crystal; space group; system; method; remark; result; expt.
Zr2HfN3; Immm; -; PET-OMat-S (machine-learned potential); -; "modulus of rigidity (Hill average) 131.2 GPa; Hill-averaged Young's modulus 333.2 GPa; isotropic Poisson ratio (VRH) 0.270; aggregate compressional wave velocity VP 6.686 km/s; polycrystalline shear wave velocity 3.754 km/s; Debye temperature ΘD from the average sound velocity 543.5 K"; -
w-boron arsenide; -; under biaxial strain of -1.2% in the (0001) plane; DFT (PBEsol); without LO-TO splitting; highest optical phonon frequency at Γ 710 cm^-1; unstrained BAs (zinc blende, F-43m): highest zone-centre phonon = 698 cm⁻¹ (single crystal, 294 K, Raman spectroscopy)
face-centered cubic cadmium; -; -; r2SCAN meta-GGA; -; volume per atom 21.8 A^3/atom; Cd (P63/mmc): volume = 21.59 Å³/atom (diffraction)
zinc metastannate; Cm; -; DFT (PBE); -; volume per atom 13.2 A^3/atom; -
In4AlP5; R3m; -; GFN1-xTB (tight binding); -; volume per atom 25.4 A^3/atom; -
AgSe; F-43m; -; DFT (PBEsol); -; volume per atom 24.9 A^3/atom; -
silica; P3121; pressure: 5 GPa; r2SCAN meta-GGA; doubtful: it includes the strain energy of another functional's geometry; enthalpy relative to the P6222 phase -51.06 meV/atom; -
Ta2NbSi6; C222; -; DFT (PBE); -; volume per atom 14.7 A^3/atom; -
SnRbCsBr2Cl4; I-4m2; sheared by +4.5% between the [100] and [001] axes; DFT (PBE); -; "E(ε) − E(0) 1.191 meV/atom; shear stress 0.242 GPa"; -
Tl9ScLu2; P-3m1; -; PET-MAD-S 1.6 (machine-learned potential); -; bulk elastic modulus 51 GPa; -
SnSiC2; P-4m2; -; PBE+D3; doubtful; volume per atom 13.0 A^3/atom; -
ordered ZnSe0.5S0.5; P-4m2; under biaxial strain of +2% in the (001) plane; PBE+D3(BJ); -; frequency of the lowest Γ-point optical mode (negative values denote imaginary frequencies) 77.11 cm^-1; -